DFT results

PtMn (#166)
functional: r2SCAN
remark: not the ground state
net magnetic moment: 2.18 μB per atom

Al5GaN6 (#157), -4.5% uniaxial strain along [0001], other dimensions held
functional: HSE06@PBE
calculated smallest direct gap: 5.286 eV

L10 PdFe (#123), spins alternating (001) planes
functional: PBE
net magnetic moment: 0.00 μB per atom
lab value: PdFe (disordered fcc, Fm-3m): saturation moment per atom = 1.5 μB (298 K, atomically disordered)

RbCuTiN2 (#115), -1.5% uniaxial strain along [100]
functional: TPSS
calculated band gap: 0.92 eV

In2AlAs3 (#156)
functional: LDA
volume: 25.7 Å³ per atom

Hf3GeO8 (Pmm2)
functional: BLYP
remark: doubtful
hole mass (harmonic mean over directions): 1.868 m_e

Zn4Te3Se (#221)
functional: LDA
density of states within about 0.2 eV of the Fermi level: 0.431 states/eV per atom

NiPd (#99)
functional: PBE
net magnetic moment: 0.51 μB per atom

PbSrHfNbO6 (F-43m)
functional: WC
volume: 13.6 Å³ per atom

Ga2Al3AsSb4 (#44)
functional: MACE-MPA-0 (machine-learned potential)
formation energy: -0.20 eV per atom

GaAl2N3 (Cm), -1.5% biaxial strain in the (010) plane
functional: LDA
calculated smallest direct gap: 3.498 eV
lab value: GaAl2N3 (alloy, P63mc): band gap = 4.87 eV (film, optical transmittance and reflectance)

TiPt3SSe7 (#6)
functional: LDA
density of states within about 0.4 eV of the Fermi level: 0.232 states/eV per atom

W3ZrSe8 (#25), +0.5% uniaxial strain along [001]
functional: PBE+D3(BJ)
volume: 20.8 Å³ per atom

Ti3IrSi4 (#6)
functional: LDA
volume: 13.9 Å³ per atom

Ga3SeS2 (C2/m)
functional: PBE+D3(BJ)
mean electron effective mass: 0.16 electron masses

YScInN3 (#156)
functional: PET-OMat-S (machine-learned potential)
lowest optical phonon at the zone centre (negative if imaginary): 99.09 cm⁻¹

Au2PdSn (#187)
functional: PBEsol
formation energy: 0.00 eV per atom

LaPd5 (P6/mmm), +3% biaxial strain in the (0001) plane
functional: SCAN
density of states within about 0.2 eV of the Fermi level: 0.764 states/eV per atom
energy relative to the unstrained cell: 18.19 meV/atom
mean in-plane stress, positive in tension: 5.291 GPa

Hf2GeO6 (#164)
functional: PBE
volume: 10.4 Å³ per atom

PbGe3 (P3m1), on the lattice of SnGe3
functional: SCAN
density of states within about 0.2 eV of the Fermi level: 0.164 states/eV per atom
mean Fermi velocity: 4.362 10⁵ m/s

Mn3GeC (#221)
functional: r2SCAN
net magnetic moment: 1.54 μB per atom

Sn2CO6 (#5)
functional: LDA
lowest optical phonon at the zone centre (negative if imaginary): 90.92 cm⁻¹

BaTiO2S (P4/mmm), at 2.5 GPa
functional: PBE+U
volume: 16.5 Å³ per atom

Hg2Zn2SeSTe2 (Pmm2)
functional: PW91
formation energy: -0.36 eV per atom